Calculated properties

We ran r2SCAN+rVV10 on NiAs-type TiSe (space group P63/mmc) (-2% biaxial strain in the (11-20) plane) and found that its volume is 17 Å³ per atom. Measurements on unstrained TiSe (P63/mmc) find a volume of 17.06 Å³/atom (diffraction).
When B₅N₂P₂As (space group R3m) is calculated with HSEsol, the volume is 10 Å³ per atom.
We ran DFT-PBEsol on PdSe₂ (space group P2₁/c) (remark: doubtful: the cell's symmetry or starting geometry may have kept it from a lower structure) and found that its volume is 21 Å³ per atom. As measured, PdSe2 (Pbca) has a volume of 21.20 Å³/atom (diffraction).
We ran DFT-PBEsol on OsGaTl (space group I4mm) and found that its volume is 17 Å³ per atom.
We ran DFT (LDA) on Na₂CdSnS₄ (space group I-4) and found that its volume is 25 Å³ per atom.
We ran PET-OMAD-S (machine-learned potential) on ordered Mg₀.₇₅Zn₀.₂₅Se₀.₂₅Te₀.₇₅ (space group R3m) and found that its volume is 30 Å³ per atom.
We ran DFT-PBEsol on Pt₂Te (space group P6₃/mmc) (+3% uniaxial strain along [1-100]) and found that its volume is 19 Å³ per atom.
We ran BLYP on Cu₂Se (space group Pn-3m) and found that its volume is 26 Å³ per atom. Measurements on Cu2Se (F-43m) find a volume of 16.60 Å³/atom (diffraction).
We ran rMS-RPBEl on ScInBiO₂ (space group I4mm) (-2.4% biaxial strain in the (001) plane) and found that its volume is 18 Å³ per atom.
When 2H-ZnS is calculated with PBEsol+U, the volume is 18 Å³ per atom. As measured, ZnS (P63mc) has a volume of 19.81 Å³/atom (diffraction).
We ran r2SCAN+SOC on α-CuInSe₂ and found that its volume is 25 Å³ per atom. When it is measured, the volume is 24.26 Å³/atom (diffraction).
When LaIrGa3 (space group Fmm2) is calculated with DFT-PBEsol, the volume is 19 Å³ per atom.
When InGa₂As₂P (space group Cm) is calculated with GFN1-xTB (tight binding), the volume is 24 Å³ per atom.
When LaHgS₂ (space group Pmma) is calculated with DFT-PBEsol, the volume is 24 Å³ per atom.
We ran hybrid DFT (HSE06) on Cs2Ni3Se4 (space group Fmmm) and found that its volume is 28 Å³ per atom.
We ran optB86b-vdW on Ti₃C₂N (space group P-3m1) and found that its volume is 10 Å³ per atom.